r2SCAN run on Ba2SrZr3O9 (P4/mmm) finished: average volume per atom = 14.7 Å³ per atom
LDA run on Al2SeS (P-6m2), under 1 GPa finished: average volume per atom = 21.6 Å³ per atom
PBEsol run on RuPtO4 (Cmmm), uniaxial strain ∥ [010]: +1% finished: average volume per atom = 10.6 Å³ per atom
SevenNet-l3i5 (machine-learned potential) run on GeSi4 (R3m) finished: average volume per atom = 21.0 Å³ per atom
r2SCAN run on rock-salt lanthanum arsenide, (001) in-plane biaxial strain of -1% finished: average volume per atom = 29.3 Å³ per atom [experimental value: unstrained LaAs (Fm-3m): volume 29.09 Å³/atom (diffraction)]
PET-OMAD-S (machine-learned potential) run on SrTiSi2 (Pmc21), under 4 GPa finished: average volume per atom = 20.2 Å³ per atom
GFN1-xTB (tight binding) run on TiO2(B) (C2/m), +2.4% biaxial strain in the (001) plane finished: average volume per atom = 10.9 Å³ per atom [experimental value: unstrained TiO2 (P42/mnm): volume 10.40 Å³/atom (diffraction)]
BLYP run on FeCoPd2 (Fm-3m) finished: average volume per atom = 14.7 Å³ per atom
PBE run on Zr2NbN3 (P-6m2) finished: average volume per atom = 11.8 Å³ per atom
PW91 run on CSiO4 (F-43m) finished: average volume per atom = 13.6 Å³ per atom
PET-OMat-S (machine-learned potential) run on corundum-type indium(III) oxide, (0001) in-plane biaxial strain of +2% finished: average volume per atom = 13.5 Å³ per atom [experimental value: unstrained In2O3 (R-3c): volume 12.61 Å³/atom (diffraction)]
SevenNet-0 (machine-learned potential) run on KBaZrNbO6 (F-43m), (001) in-plane biaxial strain of +0.8% finished: average volume per atom = 14.6 Å³ per atom